Computed values

Crystal  Symmetry  Case  Functional  Remark  Result  measured
orthorhombic NiPtSi2  Pmc21  -  hybrid DFT (HSE06)  -  formation energy -0.67 eV per atom  -
Li2HgSiSe4  I-4  -  DFT (r2SCAN)  -  calculated band gap 2.38 eV  -
MoAs2  C2/m  +6.75% shear strain between [001] and [010]  AM05  -  density of states within about 0.2 eV of the Fermi level 0.336 states/eV per atom  -
Ga4PAsSb2  Pmm2  +1.5% uniaxial strain along [010]  vdW-DF3-opt2  -  volume 25.5 Å³ per atom  -
hexagonal Ga2Sb  P63/mmc  -  rSCAN  -  formation energy 0.16 eV per atom  -
monoclinic strontium tungstate (SrWO4)  P2/c  -  DFT (r2SCAN)  -  calculated smallest direct gap 3.852 eV  -
tetragonal CeCoGe2Ir  I-4m2  -  PET-OMat-S (machine-learned potential)  -  formation energy -0.65 eV per atom  -
tetragonal As2CuGa3Te2  P-4m2  -0.5% biaxial strain in the (110) plane  DFT (r2SCAN)  without LO-TO splitting  highest zone-center phonon frequency 259 cm⁻¹  -
orthorhombic ordered Ge0.5Si0.5O2  Cmmm  -  PET-OMat-S (machine-learned potential)  -  mean lattice thermal conductivity at 300 K 39.99 W/(m K); mean lattice thermal conductivity at 300 K with a single isotope of each element 41.57 W/(m K)  -
cubic AsCu2  Fm-3m  on the lattice of Rh2As  hybrid DFT (HSE06)  -  lowest optical phonon at the zone centre (negative if imaginary) 134.7 cm⁻¹  -
orthorhombic silicon carbide (SiC)  Imm2  -  HSE03  -  volume 10.8 Å³ per atom  SiC (R3m): volume 10.35 Å³/atom (diffraction)
hexagonal NiPZr  P-6m2  -  PET-OMat-S (machine-learned potential)  without LO-TO splitting  highest zone-center phonon frequency 430 cm⁻¹  -